Computed values

Compound & Symmetry & Case & Theory & Remark & Result & expt. \\
\hline
Pd$_7$Cd & Fm$\bar{3}$m, cubic & +2.4% biaxial strain in the (110) plane & LDA & - & mean density of states in a window of roughly ±0.2 eV centred on E$_F$ 1.492 states/eV per atom & - \\
CdHgZnTe$_3$ & I4mm, tetragonal & at 1 GPa & HSE06 & - & mean density of states in a window of roughly ±0.2 eV centred on E$_F$ 0.317 states/eV per atom & - \\
RuFeIr$_4$ & Pmmm, orthorhombic & - & PBEsol+SOC & - & mean density of states in a window of roughly ±0.2 eV centred on E$_F$ 1.015 states/eV per atom; maximum local spin moment 2.147 Bohr magnetons; largest magnitude of the atomic orbital moment μ$_L$ 0.111 Bohr magnetons & - \\
La2CuAu3Pb4 & P-4m2 & - & WC & doubtful & mean density of states in a window of roughly ±0.2 eV centred on E$_F$ 0.384 states/eV per atom & - \\
Ni2Cu & P-3m1 & +1.5% biaxial strain in the (0001) plane, other dimensions held & LDA (VWN) & - & mean density of states in a window of roughly ±0.2 eV centred on E$_F$ 1.419 states/eV per atom; average Fermi velocity 2.362 10⁵ m/s; spin polarization P close to the Fermi level -67.51 %; maximum local spin moment 0.457 Bohr magnetons & - \\
Zr5Ru4In & P4/mmm & -1.2% uniaxial strain along [100] & HSE06 & doubtful & mean density of states in a window of roughly ±0.2 eV centred on E$_F$ 0.272 states/eV per atom & - \\
Hf$_2$ZrTiN$_4$ & C2/m, monoclinic & +1% uniaxial strain along [100] & LDA & - & mean density of states in a window of roughly ±0.2 eV centred on E$_F$ 0.365 states/eV per atom & - \\
Zr5WZn2 & I4/mmm & -3% biaxial strain in the (110) plane, other dimensions held & r²SCAN & - & mean density of states in a window of roughly ±0.2 eV centred on E$_F$ 0.967 states/eV per atom; energy relative to the unstrained structure 25.37 meV per atom; ⟨σ$_∥$⟩ (tension positive) -7.557 GPa & - \\
Y$_2$Ru$_3$Cu & R$\bar{3}$m, rhombohedral & +3.6% biaxial strain in the (0001) plane, other dimensions held & WC & - & mean density of states in a window of roughly ±0.2 eV centred on E$_F$ 1.227 states/eV per atom & - \\
VFeIrNi & Pmmm, orthorhombic & -1% biaxial strain in the (001) plane & PBEsol & doubtful & mean density of states in a window of roughly ±0.2 eV centred on E$_F$ 0.630 states/eV per atom; average Fermi velocity 3.251 10⁵ m/s; spin polarization P close to the Fermi level -34.71 %; maximum local spin moment 1.984 Bohr magnetons; energy relative to the unstrained structure 3.124 meV per atom; ⟨σ$_∥$⟩ (tension positive) -3.975 GPa & - \\
In$_3$Ga$_2$P$_5$ & R$\bar{3}$m, rhombohedral & - & r²SCAN & - & mean density of states in a window of roughly ±0.2 eV centred on E$_F$ 0.457 states/eV per atom & - \\
CuNi$_2$InSb & P3m1, trigonal & - & r²SCAN & - & mean density of states in a window of roughly ±0.2 eV centred on E$_F$ 0.343 states/eV per atom; arithmetic mean of the Voigt and Reuss shear moduli 52.59 GPa; E$_{Hill}$ 138.6 GPa; elastic modulus C$_{11}$ 210.3 GPa; elastic modulus C$_{12}$ 120.4 GPa; elastic modulus C$_{13}$ 69.98 GPa & - \\
Pd$_3$In & Fm$\bar{3}$m, cubic & on the lattice of Pd3Al & AM05 & - & mean density of states in a window of roughly ±0.2 eV centred on E$_F$ 0.368 states/eV per atom; average Fermi velocity 7.122 10⁵ m/s & - \\
Ba$_2$ScBiN$_6$ & P4/mmm, tetragonal & - & r²SCAN & - & mean density of states in a window of roughly ±0.2 eV centred on E$_F$ 1.046 states/eV per atom & - \\
Nb$_5$Ag$_3$ & Cmm2, orthorhombic & - & PBEsol & - & mean density of states in a window of roughly ±0.2 eV centred on E$_F$ 0.791 states/eV per atom & - \\
LaAgIn$_5$ & P4/mmm, tetragonal & - & PBEsol & - & mean density of states in a window of roughly ±0.2 eV centred on E$_F$ 0.437 states/eV per atom & - \\
NpS$_2$ & P4/nmm, tetragonal & - & WC & - & mean density of states in a window of roughly ±0.2 eV centred on E$_F$ 1.849 states/eV per atom; spin polarization P close to the Fermi level 84.38 %; maximum local spin moment 3.402 Bohr magnetons & - \\
IrSn$_2$ & Fm$\bar{3}$m, cubic & - & rev-vdW-DF2 & - & mean density of states in a window of roughly ±0.2 eV centred on E$_F$ 0.463 states/eV per atom; average Fermi velocity 7.203 10⁵ m/s & - \\
NpS (neptunium monosulfide) & Fm$\bar{3}$m, cubic & - & HSE06 & - & mean density of states in a window of roughly ±0.2 eV centred on E$_F$ 0.933 states/eV per atom; spin polarization P close to the Fermi level 52.81 %; maximum local spin moment 3.519 Bohr magnetons & ordered moment = 0.9 μB (for Np) \\
InB3N2Sb2 & Pmm2 & - & rev-vdW-DF2 & - & mean density of states in a window of roughly ±0.2 eV centred on E$_F$ 0.152 states/eV per atom & - \\
Zr$_2$InN & P6$_3$/mmc, hexagonal & +6.75% shear strain between [0001] and [1-100] & PBEsol & - & mean density of states in a window of roughly ±0.2 eV centred on E$_F$ 0.415 states/eV per atom; energy relative to the unstrained structure 22.15 meV per atom; shearing stress 5.945 GPa & - \\
PuSi (plutonium monosilicide) & F$\bar{4}$3m, cubic & - & GAM & not the ground state & mean density of states in a window of roughly ±0.2 eV centred on E$_F$ 6.019 states/eV per atom; average Fermi velocity 0.668 10⁵ m/s; spin polarization P close to the Fermi level 66.91 %; maximum local spin moment 5.416 Bohr magnetons; relative energy vs. the Pnma polymorph 1398 meV per atom & - \\
TiCoGe & P$\bar{6}$2m, hexagonal & +1.6% uniaxial strain along [0001] & LDA & - & mean density of states in a window of roughly ±0.2 eV centred on E$_F$ 0.786 states/eV per atom; maximum local spin moment 0.000 Bohr magnetons & - \\
Ag$_2$NiCuAl$_6$ & Amm2, orthorhombic & - & SCAN+rVV10 & doubtful & mean density of states in a window of roughly ±0.2 eV centred on E$_F$ 0.246 states/eV per atom & - \\